Simulation summary

Experiment gives unstrained Mg2As2O7 (C2/m) a volume of 11.77 Å³/atom (diffraction). When thortveitite-type Mg2As2O7 in No. 12 ((010) in-plane biaxial strain of +3%) is calculated with DFT (PBE), the average volume per atom is 13 Å3/atom.

We ran DFT (PBEsol) on Zr2Ta3C5 in No. 166 ((0001) in-plane biaxial strain of -1.2%) and found that its average volume per atom is 11 Å3/atom.

When TaNbN2 in P-6 is calculated with r²SCAN+rVV10+SOC, the average volume per atom is 11 Å3/atom.

In experiments on AgBr (Fm-3m), the volume is 24.04 Å³/atom (diffraction). When B2 AgBr is calculated with GFN1-xTB (tight binding), the average volume per atom is 23 Å3/atom.

We ran GFN1-xTB (tight binding) on W4Se7Te in P3m1 (-1.5% biaxial strain in the (0001) plane) and found that its average volume per atom is 18 Å3/atom.

When FeCo2Pd2 in I4/mmm is calculated with MACE-MPA-0 (machine-learned potential), the average volume per atom is 13 Å3/atom.

We ran PET-OMat-S (machine-learned potential) on Ni4Cu3In7 in No. 156 (under 20 GPa) and found that its average volume per atom is 15 Å3/atom.

When CdZn5O6 in Cm is calculated with DFT (PBEsol), the average volume per atom is 13 Å3/atom.

When Ni8GeSi7 in No. 6 (+2.4% uniaxial strain parallel to [001]) is calculated with DFT (PBE), the average volume per atom is 13 Å3/atom.

When Hf2TiC3 in I4/mmm is calculated with PET-OMat-S (machine-learned potential), the average volume per atom is 12 Å3/atom.

In experiments on Si (Fd-3m), the volume is 20.02 Å³/atom (diffraction). When bct Si in I4/mmm is calculated with DFT (PBEsol), the average volume per atom is 21 Å3/atom.

As measured, InCl (P213) has a volume of 29.56 Å³/atom (diffraction). When InCl in No. 63 is calculated with rev-vdW-DF2, the average volume per atom is 30 Å3/atom.

As measured, unstrained SiC (P3m1) has a volume of 10.34 Å³/atom (diffraction). When 10H-SiC in No. 156 (+1% uniaxial strain parallel to [1-100]) is calculated with DFT (r2SCAN), the average volume per atom is 10 Å3/atom.

When Ni2Cu3Al3 in No. 12 ((010) in-plane biaxial strain of -1.5%) is calculated with DFT (r2SCAN), the average volume per atom is 12 Å3/atom.

We ran DFT (PBE) on Co3Ag in I4/mmm (no spin) and found that its average volume per atom is 12 Å3/atom.

We ran SevenNet-l3i5 (machine-learned potential) on B20 PtAl (under 3 GPa) and found that its average volume per atom is 15 Å3/atom.

When YCu5 (P6/mmm) is measured, the volume is 14.76 Å³/atom (diffraction). When CaCu5-type YCu5 is calculated with MACE-MPA-0 (machine-learned potential), the average volume per atom is 15 Å3/atom.

As measured, CoPt (P4/mmm) has a volume of 13.34 Å³/atom (diffraction). We ran EAM (force field) on Bh CoPt in P-6m2 and found that its average volume per atom is 13 Å3/atom.

When Co2Ni2PbGe in P3m1 (at 5 GPa) is calculated with CHGNet 0.3.0 (machine-learned potential) (remark: doubtful: it relaxed to a cell whose proportions differ from the given one's by over 8%), the average volume per atom is 14 Å3/atom.

When PdSe2 (Pbca) is measured, the volume is 21.20 Å³/atom (diffraction). We ran PW91 on pyrite-type PdSe2 and found that its average volume per atom is 21 Å3/atom.

We ran PET-MAD-S 1.6 (machine-learned potential) on Nb2CN in No. 12 (+3% uniaxial strain parallel to [100]) and found that its average volume per atom is 11 Å3/atom.

When L11 PdPt in No. 166 is calculated with DFT-LDA, the average volume per atom is 14 Å3/atom.

When Ni4TiZrSi4 in No. 65 is calculated with DFT (PBEsol), the average volume per atom is 13 Å3/atom.

We ran DFT (PBEsol) on ZrNbO4 in No. 115 and found that its average volume per atom is 11 Å3/atom.

We ran DFT (PBE) on Ba2ZrTiO6 in No. 123 and found that its average volume per atom is 14 Å3/atom.

In experiments on unstrained In2Si2O7 (C2/m), the volume is 11.89 Å³/atom (300 K, diffraction). When thortveitite-type In2Si2O7 ((001) in-plane biaxial strain of +2%) is calculated with DFT (PBEsol), the average volume per atom is 12 Å3/atom.

When zinc-blende AlP in F-43m (-3% uniaxial strain along [110]) is calculated with DFT-LDA, the average volume per atom is 20 Å3/atom.

When WReS4 in P-6m2 is calculated with r²SCAN+D3(BJ), the average volume per atom is 18 Å3/atom.

We ran PBE+D3(BJ) on Cu3PSb in No. 25 and found that its average volume per atom is 16 Å3/atom.

When Ta3Nb3C4N2 in No. 6 (+1.5% uniaxial strain parallel to [001]) is calculated with PET-OMAD-S (machine-learned potential), the average volume per atom is 12 Å3/atom.

When Sr2TiHfO6 in No. 99 is calculated with MACE-MPA-0 (machine-learned potential), the average volume per atom is 13 Å3/atom.

When NaLiY2S4 in No. 2 (P-1-ordered) is calculated with DFT (r2SCAN), the average volume per atom is 21 Å3/atom.